DFT results

Rh₂Pt(1 0 0) surface in Pnma, 10.8 Å slab by HSE06 -> theoretical bandgap 0.00 eV
CoFe in P6̄m2 by r²SCAN+rVV10 -> N(E) within ~0.4 eV of E_F 0.978 states/eV per atom, spin polarization near the Fermi level -73.85 %, largest local spin magnetic moment μ_spin 2.745 μB [expt.: CoFe (Pm-3m): ordered moment = 2.8 μB (for Fe, ordered alloy, approximate, neutron diffraction and magnetization)]
SnGe₇Se₈ in Pm, In on the Ge site (site 5 of 7), 1 of 14 replaced by HSE06 -> theoretical widest band gap in the vicinity of the Fermi level 0.887 eV, theoretical E_LUMO − E_HOMO 0.000 eV
Fe₉Ge(0 1 0) surface in C2/m, 7.9 Å slab by PBEsol -> N(E) within ~0.2 eV of E_F 1.035 states/eV per atom, spin polarization near the Fermi level -17.70 %, largest local spin magnetic moment μ_spin 2.544 μB
LiMgN (lithium magnesium nitride) in F4̄3m, (1 1 0) surface plane, 7.0 Å slab by HSE06 -> theoretical bandgap 2.25 eV [expt.: bulk LiMgN (alloy, Fm-3m): band gap = 3.3 eV]
Nb₄Co₄Ga₂SbAs in I4̄ by PBEsol -> theoretical bandgap 0.71 eV
BaCuSn in C2/m, (110) surface, 16.6 Å film by PBEsol -> vacuum work function 2.64 eV
tetragonal perovskite BTO, W on the Ti site, 1 of 8 replaced by mTASK (remark: doubtful) -> net μ_spin per cell 2 μB
Pb₄SnSe₅(1 0 0) surface in C2/m, 18.6 Å slab by r²SCAN+rVV10 -> ionisation energy 4.43 eV
Cu2HfSe3 in P21/m by PET-MAD-S 1.6 (machine-learned potential) -> average volume per atom 21.3 Å³ per atom
double perovskite MgLa₂ZrO₆, Hf on the Zr site, 1 of 4 replaced by r2SCAN -> unit-cell parameter a 5.669 Å, b lattice parameter 5.778 Å, c 9.851 Å, avg. dopant–NN distance (6 neighbors) 2.080 Å, per-atom volume change ΔV/V_0 -0.214 %
K3CrH6 in Fm-3m, (110) surface, 5.9 Å film by r²SCAN+rVV10 (remark: doubtful: it includes the strain energy of another functional's geometry) -> surface energy σ 0.41 J m⁻²
PdNiZnIn in F4̄3m by r2SCAN -> enthalpy of formation -0.32 eV per atom
Fe₂CoNi in R3m by r²SCAN+rVV10 (remark: doubtful: it includes the strain energy of another functional's geometry) -> enthalpy of formation 0.04 eV per atom
AmBi in R3̄m by r2SCAN -> N(E) within ~0.4 eV of E_F 1.852 states/eV per atom, largest local spin magnetic moment μ_spin 6.575 μB
SnBr₂ (stannous bromide) in P6₃/m, (101̄1) surface plane, 8.1 Å slab by LDA (remark: doubtful: it includes the strain energy of another functional's geometry) -> surface energy σ 0.22 J m⁻²
CrMoCN in P3m1 by MACE-MPA-0 (machine-learned potential) -> VRH shear modulus G 158.2 GPa, polycrystalline Young's modulus (Hill) 415.3 GPa, C11 551.9 GPa, C12 231.6 GPa, C13 266.8 GPa, C33 720.6 GPa
Ti2NbGe2 in P4/mbm by r²SCAN+D3(BJ) -> N(E) within ~0.2 eV of E_F 0.449 states/eV per atom
Zr₃Co₃Zn₂Hg in Amm2 by HSE06 (remark: doubtful: the cell isn't fully relaxed) -> theoretical bandgap 0.00 eV
VNi(1 1 0) surface in P4/mmm, 7.0 Å slab by r2SCAN -> N(E) within ~0.2 eV of E_F 1.409 states/eV per atom
Cd5S4Se in R-3m by r²SCAN+rVV10 -> theoretical widest band gap in the vicinity of the Fermi level 0.292 eV, theoretical E_LUMO − E_HOMO 0.292 eV
Hf3Zr2S2Se8 in Cm by r²SCAN+D3(BJ) -> theoretical bandgap 0.80 eV
VSnS₄ in Pmn2₁, atomically thin sheet, thickness of 2 layers by optB86b-vdW -> spin polarization near the Fermi level 76.38 %, largest local spin magnetic moment μ_spin 0.899 μB
Hg₄Zn₂Se₃Te₂S in Cm by Stillinger-Weber (force field) -> VRH shear modulus G 18.93 GPa, polycrystalline Young's modulus (Hill) 50.98 GPa, Γ-point frequency of the computational cell's topmost phonon branch 396.8 cm-1, enthalpy of mixing ΔH_mix from the P3m1 end members Hg₄Zn₂Se₃Te₃ and Hg₄Zn₂Se₃S₃ 4.005 meV/atom, Poisson's ratio (Hill) 0.346, longitudinal acoustic velocity (polycrystalline average) 3.303 km s⁻¹